DFT results

Lu2O3 in Cmcm, -3% biaxial strain in the (010) plane, other dimensions held / DFT-PBEsol / onset of the high-absorption region (α ≥ 10/μm) 3.753 eV / reflectivity R(λ = 589 nm) 16.48 % / refractive index at a wavelength of 589 nm 2.367 / 589 nm extinction coefficient 0.000 / refractive index at a wavelength of 193 nm 2.709 / 193 nm extinction coefficient 0.762 [observed: unstrained Lu2O3 (C, Ia-3): refractive index = 1.927 (at 589 nm)]
Li2HgSiSSe3 in P1, P1 configuration, 50% heteroatomic pairs / DFT-PBEsol / energy difference ΔE with respect to the Cm arrangement having 67% dissimilar-atom pairs 6.336 meV/atom
C11H17NSe3 in P1 / rVV10 / electron effective mass 3.33 m_0
NiAs-type ScTe in P63/mmc, -0.8% uniaxial strain along [11-20] / MS2 / cell volume per atom 25.1 Å³ per atom
MgCu5S5Se in P3m1 / DFT-PBEsol / DOS near EF (about ±0.4 eV) 0.655 states/eV per atom
HgMnF6 in C2/m / vdW-DF-cx+SOC / maximum site-projected spin moment 2.672 μB / maximum on-site orbital magnetic moment (absolute value) 0.030 μB
Co6Li2CdSi3 in Cmmm / PET-OMat-S (machine-learned potential) / GH 76.54 GPa / Young's modulus (Voigt–Reuss–Hill average) 190.6 GPa / Poisson's ratio (Hill) 0.245 / longitudinal wave velocity of the polycrystalline aggregate 5.834 km s⁻¹ / transverse wave speed cT in a polycrystalline solid 3.391 km s⁻¹ / Debye characteristic temperature from elastic data 493.0 K
Mo2STe3 in Pm / optPBE-vdW / DOS near EF (about ±0.2 eV) 0.322 states/eV per atom
Cu2Al in Immm / PET-MAD-S 1.6 (machine-learned potential) (remark: doubtful: it relaxed to a cell whose proportions differ from the given one's by over 8%) / GH 62.63 GPa / Young's modulus (Voigt–Reuss–Hill average) 162.0 GPa / Poisson's ratio (Hill) 0.293 / longitudinal wave velocity of the polycrystalline aggregate 5.546 km s⁻¹ / transverse wave speed cT in a polycrystalline solid 3.001 km s⁻¹ / Debye characteristic temperature from elastic data 432.4 K
SbAl2B2As5 in R3m / DFT-PBEsol / calculated energy band gap 0.00 eV
C6H10Cl4N4Ni in P-1 / HSE06+D3(BJ) / calculated Eg^dir 3.769 eV
Sc5Al3 in P4/mmm / DFT-PBEsol / DOS near EF (about ±0.2 eV) 0.825 states/eV per atom
CsNaO2 in C2/c / hybrid DFT (HSE06) / electron effective mass 0.82 m_0
In3BiTe4 in I4/mmm / PET-MAD-S 1.6 (machine-learned potential) / cell volume per atom 31.7 Å³ per atom
IrCr2PO8 in Cmmm / MVS (remark: doubtful) / net magnetization 0.33 μ_B/atom
Ge6SnSSe6 in R3m / TM (remark: doubtful: it includes the strain energy of another functional's geometry) / formation energy from the elements -0.23 eV/atom
Ca2AlO4 in I4/mmm / r²SCAN+D4 / DOS near EF (about ±0.2 eV) 0.902 states/eV per atom
Ti4CrMoPt2 in P4/mmm / DFT-PBEsol / DOS near EF (about ±0.2 eV) 0.706 states/eV per atom / GH 67.48 GPa / Young's modulus (Voigt–Reuss–Hill average) 182.0 GPa / elastic stiffness constant C11 300.5 GPa / elastic stiffness constant C12 158.9 GPa / elastic stiffness constant C13 136.7 GPa
Pt2PdCo3 in P3m1 / DFT (LDA) / net magnetization 1.03 μ_B/atom
Sr4TiCoO8 in Cmmm, at 8 GPa / DFT (r2SCAN) (remark: doubtful: the cells may be in different spin or electronic states, so their differences needn't come from the stated change) / cell volume per atom 12.4 Å³ per atom
W6NiGa in Pm-3, (110) biaxial strain, ε = +2.4% / PET-MAD-S 1.6 (machine-learned potential) / strain energy 20.93 meV/atom / average in-plane stress (tensile positive) 9.181 GPa
PdNi5Te6Se2 in R3m, at a pressure of 0.5 GPa / PET-OMat-S (machine-learned potential) / cell volume per atom 21.4 Å³ per atom
Hg4AgCuAl2 in R-3m / vdW-DF3-opt1 / DOS near EF (about ±0.2 eV) 0.302 states/eV per atom
BaYSe2Cl in P4/mmm / PET-MAD-S 1.6+D3(BJ) (machine-learned potential) / minimum optical phonon frequency ω_min at the Γ point (imaginary modes negative) -48.84 cm⁻¹
C27H20OSe2 in P-1 / rVV10 / cell volume per atom 10.5 Å³ per atom [observed: volume = 11.08 Å³/atom (298 K, diffraction)]
TiTaNiAl5 in P4/mmm / DFT-PBEsol / cell volume per atom 15.0 Å³ per atom
W2Mo3Ni in Pmmm / hybrid DFT (HSE06) / formation energy from the elements 0.45 eV/atom
PdSiTe in Pca21, (100) biaxial strain, ε = +2% / DFT-PBEsol / strain energy 10.22 meV/atom / average in-plane stress (tensile positive) 3.945 GPa
NiAs-type MgTe in P63/mmc / LDA (VWN) / mh* (harmonic average over directions) 0.282 m_0
SrMgPt2Si2 in P-3m1 / DFT (LDA) (remark: doubtful: it includes the strain energy of another functional's geometry) / formation energy from the elements -0.85 eV/atom
CrRu3 in Pmm2 / MACE-MPA-0 (machine-learned potential) / formation energy from the elements 0.02 eV/atom
GeBiSbSe4 in Pm, Pm configuration, 67% heteroatomic pairs / DFT (r2SCAN) (remark: doubtful: it includes the strain energy of another functional's geometry) / formation energy from the elements -0.27 eV/atom